SnSi3O8 [R3m], at 5 GPa
functional: HSE06@PBE
computed band-gap energy: 5.30 eV

CuBiPI [R3m, rhombohedral]
functional: PET-OMat-S (machine-learned potential)
atomic volume: 27.1 Å^3/atom

ordered Ba0.5Sr0.5TaO3 [P4/mmm, tetragonal]
functional: SevenNet-l3i5 (machine-learned potential)
atomic volume: 13.8 Å^3/atom

CuS [F-43m, cubic]
functional: PBEsol
atomic volume: 17.0 Å^3/atom
expt.: CuS (P63/mmc): volume = 17.01 Å³/atom (diffraction)

beta-tridymite SiO2, ε_biax = -1.6% in the (10-10) plane
functional: PET-MAD-S 1.6 (machine-learned potential)
atomic volume: 16.6 Å^3/atom
expt.: unstrained SiO2 (P63/mmc): volume = 15.23 Å³/atom (diffraction)

AlGa2BN4 [Cm, monoclinic], under 5 GPa pressure
functional: PBEsol
atomic volume: 9.5 Å^3/atom

NiAg [P4/mmm, tetragonal], lattice fixed to that of NiCu
functional: RPBE
magnetic moment per atom: 0.07 μB/atom

B2 PdIn, ε_biax = +3% in the (001) plane
functional: PBE
min. optical phonon freq. at Γ (imag. as negative): 117.0 1/cm

PbTaCSn [P3m1, trigonal]
functional: PW91
atomic volume: 22.3 Å^3/atom

CsLiCoF4 [P4/mmm], at 3 GPa
functional: PET-OMat-S+D3(BJ) (machine-learned potential)
atomic volume: 15.3 Å^3/atom

Al2PAs [P3m1]
functional: r2SCAN
computed band-gap energy: 1.69 eV

Sc2AlN3 [I4/mmm, tetragonal], +2% axial strain in the [110] direction
functional: r2SCAN
strain energy per atom: 4.087 meV per atom
stress along the uniaxial loading direction (positive for tension): 6.064 GPa

ScBiSe2Te, 2D form
functional: PBE
remark: without LO-TO splitting
top zone-centre optical mode: 241 1/cm

PtSi [P2_13, cubic]
functional: PBEsol
average DOS within approximately ±0.2 eV of the Fermi level: 0.246 states/eV per atom

PtFe4 [I4/mmm, tetragonal]
functional: EAM (force field)
K0: 210 GPa

MgGe2ZrO5 [P3m1], -0.75% biaxial strain in the (0001) plane
functional: LDA
computed direct gap Eg,dir: 1.133 eV

LuScSi2O7 [C2], +3.6% biaxial strain in the (100) plane
functional: PBEsol
unit cell dimension a: 6.452 Å
length of lattice vector b: 8.940 Å
length of lattice vector c: 4.869 Å
ρ_calc: 4.720 g/cm^3
nearest-neighbor distance averaged over all atoms: 1.740 Å
shortest bond length from Sc to its first coordination sphere: 2.123 Å

NaAsF6 [Fm-3m, cubic]
functional: PBEsol
static k value: 3.4

ordered Si2Ge0.5Sn0.5C [Pm, monoclinic], Pm-ordered, unlike-pair fraction 71%
functional: PBEsol
computed band-gap energy: 0.00 eV

TaW2MoS8 [Pmm2, orthorhombic]
functional: optB88-vdW
average DOS within approximately ±0.4 eV of the Fermi level: 0.276 states/eV per atom

Ti4TeO3 [P-6m2]
functional: PBE
E_f: -1.60 eV/atom

MgMnOS [Cm, monoclinic], +3.6% axial strain in the [100] direction
functional: PBE
magnetic moment per atom: 0.00 μB/atom

CsICl2 [R-3m, rhombohedral], +4.5% shear, axes [0001] and [1-100]
functional: PBE
remark: without LO-TO splitting
top zone-centre optical mode: 251 1/cm

LiCoF4 [P2_1/c, monoclinic], -1% axial strain in the [010] direction
functional: PBE
atomic volume: 11.1 Å^3/atom
expt.: unstrained LiCoF4 (P21/c): volume = 10.65 Å³/atom (diffraction)

ordered In0.75Ga0.25Se0.5S0.5 [P3m1, trigonal]
functional: PBE+D3(BJ)
directionally averaged hole effective mass (harmonic mean): 0.225 m0

bronze-phase TiO2, under 2 GPa pressure
functional: HSE06
computed direct gap Eg,dir: 4.542 eV
expt.: TiO2 (anatase, I41/amd) at ambient pressure: smallest direct gap = 3.5 eV

IrPt2PdSi4 [Pm, monoclinic], -0.5% axial strain in the [010] direction
functional: PET-OMAD-S (machine-learned potential)
atomic volume: 14.5 Å^3/atom

MgAuAl [F-43m], on the lattice of LuAuAl
functional: PBE
remark: without LO-TO splitting
top zone-centre optical mode: 195 1/cm

Sr2TiSnO6 [P4/mmm], at 4 GPa
functional: vdW-DF-C09
electron effective mass: 0.63 m0

SbB5P6 [Amm2, orthorhombic]
functional: r2SCAN
average DOS within approximately ±0.4 eV of the Fermi level: 0.266 states/eV per atom

PtSe2, 2D form, +1% in-plane uniaxial strain perpendicular to the shortest lattice vector
functional: GFN1-xTB (tight binding)
remark: without LO-TO splitting
top zone-centre optical mode: 218 1/cm

ScInSe2Te [R3m]
functional: PBE+D3(BJ)
E_f: -0.94 eV/atom